Simulation summary

tetragonal AlCdS<sub>2</sub>F in P4/mmm; revPBE; cell volume per atom 17.1 A^3/atom
trigonal Na<sub>6</sub>S<sub>5</sub>O in P31m, biaxial ε<sub>∥</sub> = -1%, (0001) plane; BLYP; cell volume per atom 23.1 A^3/atom
marcasite-type chromium diantimonide; PBEsol (remark: not the ground state); cell volume per atom 21.4 A^3/atom [experiment: volume 22.59 Å³/atom (diffraction)]
rhombohedral ordered ZnS<sub>0.6</sub>Se<sub>0.4</sub> in R3m; LDA; cell volume per atom 19.9 A^3/atom